DFT results

We ran HSE on trigonal CsRbPtC2 (cesium rubidium platinum carbide) (P-3m1) and found that its theoretical smallest direct gap is 1.87 eV. When orthorhombic CdInCl3 (cadmium indium chloride) (Pnma) is calculated with HSE, the theoretical smallest direct gap is 3.08 eV. When Rb2NaZn3P3 (P-62m) is calculated with HSE, the theoretical smallest direct gap is 1.47 eV. When orthorhombic NaGa5Ti2O12 (sodium gallium titanium oxide) (Pbam) is calculated with HSE, the theoretical smallest direct gap is 4.56 eV. When trigonal Mo2AsTeSe3 (P-3m1) is calculated with HSE, the theoretical smallest direct gap is 1.53 eV. We ran HSE on NaHoTi2O6 (Pmc21) (remark: 4f levels left out) and found that its theoretical smallest direct gap is 4.59 eV. When tetragonal Ba4PtBiP (barium platinum bismuth phosphide) (P4/mmm) is calculated with r²SCAN, the theoretical smallest direct gap is 0.20 eV. We ran r²SCAN on KSbTe2 (R-3m) and found that its theoretical smallest direct gap is 1.40 eV. We ran r2SCAN+rVV10 on trigonal AlSiS3 (P-31m) and found that its theoretical smallest direct gap is 2.65 eV. When trigonal Li3CoF5 (lithium cobalt fluoride) (P3) is calculated with HSE, the theoretical smallest direct gap is 4.92 eV and the calculated density is 3.36 g/cm^3. We ran HSE on TlCdAsTe3 (R3m) and found that its theoretical smallest direct gap is 0.95 eV. When orthorhombic TiCs2O2F2 (Fmm2) is calculated with HSE, the theoretical smallest direct gap is 5.33 eV. When monoclinic TaBiBr2F6 (C2) is calculated with HSE, the theoretical smallest direct gap is 4.19 eV. When rhombohedral AgSiAs (R3m) is calculated with HSE, the theoretical smallest direct gap is 1.89 eV. We ran HSE on reedmergnerite (NaSi3BO8) and found that its theoretical smallest direct gap is 7.39 eV. We ran HSE on AcZnPO (P4/nmm) and found that its theoretical smallest direct gap is 1.25 eV. We ran HSE06+D3 on orthorhombic GaTeCl (Pnnm) and found that its theoretical smallest direct gap is 3.18 eV, its calculated density is 4.64 g/cm^3 and its energy relative to the most stable decomposition products is -45 meV/atom. Experiment gives GaTeCl (phase not stated) a density of 4.17 g/cm³. We ran HSE on monoclinic Ga2GeS4 (P2) and found that its theoretical smallest direct gap is 2.57 eV. We ran HSE on Ba2InNbO6 (Fm-3m) and found that its theoretical smallest direct gap is 5.17 eV. We ran HSE on Sr2LaSbO6 (P21/c) and found that its theoretical smallest direct gap is 5.72 eV. We ran HSE on tetragonal K4AgCl5 (potassium silver chloride) (I4) and found that its theoretical smallest direct gap is 4.79 eV. When CsMgI3 (P63/mmc) is calculated with HSE, the theoretical smallest direct gap is 4.18 eV. In experiments on it, the band gap is 4.8 eV (CsNiCl3 type, approximate value). We ran HSE on cubic RaZrS3 (radium zirconium sulfide) (Pm-3m) and found that its theoretical smallest direct gap is 1.64 eV. When orthorhombic RbBaInAs2 (rubidium barium indium arsenide) (Ima2) is calculated with HSE, the theoretical smallest direct gap is 1.78 eV, the calculated density is 4.71 g/cm^3 and the energy relative to the most stable decomposition products is 23 meV/atom. We ran HSE on cubic MgPb2TeO6 (Fm-3m) and found that its theoretical smallest direct gap is 4.22 eV. When cubic Tl4I3Br (Im-3m) is calculated with HSE, the theoretical smallest direct gap is 2.24 eV. We ran HSE on CuGaTe2 (Pna21) and found that its theoretical smallest direct gap is 1.46 eV. Experiment gives CuGaTe2 (chalcopyrite, I-42d) a band gap of 1.24 eV. We ran HSE on cubic TlTcO4 (thallium technetium oxide) (P2_13) and found that its theoretical smallest direct gap is 3.74 eV and its theoretical Eg^SOC is 3.68 eV. We ran HSE on 3R-GaSe and found that its theoretical smallest direct gap is 1.65 eV. As measured, it has a band gap of 2.0 eV. When rhombohedral ZnAl3ZrN5 (zinc aluminum zirconium nitride) (R3m) is calculated with HSE, the theoretical smallest direct gap is 3.18 eV. When orthorhombic LuSI (Pmmn) is calculated with HSE06+D3, the theoretical smallest direct gap is 3.29 eV, the calculated density is 6.01 g/cm^3 and the energy relative to the most stable decomposition products is 3 meV/atom. As measured, LuSI (hexagonal) has a density of 5.7 g/cm³ (X-ray density). We ran HSE on orthorhombic NbO2Br (Ama2) and found that its theoretical smallest direct gap is 2.88 eV.